| Formula | Symmetry | System | Functional | Calculated band gap [eV] | lab value |
|---|---|---|---|---|---|
| hexagonal molybdenum boride (MoB2) | No. 191 | on the lattice of VB2 | vdW-DF-cx | 0.00 | unstrained MoB2 (hexagonal, P6/mmm): band gap 0 eV (metallic, no gap) |
| monoclinic PPb3Sb | No. 3 | P2 order | WC | 0.00 | - |
| tetragonal barium iron lead oxide (BaFe2PbO6) | No. 123 | -2.4% biaxial strain in the (001) plane, other dimensions held | PBE | 0.00 | - |
| tungsten oxide (WO2) | - | sheet | PBE+U | 1.38 | - |
| SiNb2N3 | P-3m1 | -3.6% biaxial strain in the (0001) plane | PBE | 0.00 | - |
| AlB2Mn2 MAB phase | - | - | PBE | 0.00 | band gap 0 eV (metallic, no gap) |
| monoclinic ordered Ta0.5Nb1.5AsBi | No. 8 | - | PBE0 | 0.00 | - |
| monoclinic ordered Ga0.75Al0.25N | No. 6 | -2.25% biaxial strain in the (001) plane | GW (G₀W₀@PBE) | 3.89 | Ga0.75Al0.25N (alloy, P63mc): band gap 3.95 eV (film, 106 nm, 300 K, spectroscopic ellipsometry) |
| wurtzite ZnSe | P63mc | - | PBE+D3(BJ) | 1.34 | band gap 2.8 eV (wurtzite, 300 K, direct) |
| orthorhombic strontium gold indium nitride (Sr4AuInN2) | No. 38 | - | LAK | 0.00 | - |
| orthorhombic ordered Sn0.5Si0.5Ge2Pb | No. 38 | - | LAK | 0.00 | - |
| trigonal ordered Mg0.25Cd0.25Zn0.5Se | No. 156 | - | PBEsol | 0.94 | - |
| B1 NY | - | - | HSE03 | 0.88 | band gap 1.5 eV |
| cubic thorium carbide (ThC12) | No. 225 | - | AM05 | 0.00 | - |
| cubic magnesium aluminum sulfide (MgAl2S4) | No. 227 | - | AM05 | 2.49 | MgAl2S4 (Pnma): optical gap 4.33 eV (at 13 K, by optical absorption, on a single crystal) |
| trigonal BiNaSeTe | No. 156 | - | GW (G₀W₀@PBE) | 1.16 | - |
| trigonal gallium aluminum arsenide (GaAl2As3) | No. 156 | +1.6% uniaxial strain along [1-100] | GW (G₀W₀@PBE) | 1.77 | - |
| GePt3Se4 | - | sheet | LAK | 0.45 | - |
| tetragonal intermetallic CoNi2Cu | No. 99 | -3% biaxial strain in the (001) plane | PBE | 0.00 | - |
| tetragonal O2Si | No. 141 | - | PBEsol | 5.73 | O2Si (amorphous, fused silica): band gap 9.0 eV (298 K) |
| WSeTe | - | sheet, +1.2% biaxial strain in its plane | PBE | 1.16 | - |
| trigonal ordered Ga0.25Al0.75N | No. 156 | - | AM05 | 3.42 | Ga0.25Al0.75N (alloy, wurtzite, P63mc): band gap 5.25 eV (film, 300 K, deep-UV photoluminescence) |
| trigonal ordered In0.375Al0.625N | No. 156 | - | PBE0@PBE | 2.12 | - |
| tetragonal intermetallic BaMg2Pb2 | No. 129 | - | AM05 | 0.00 | - |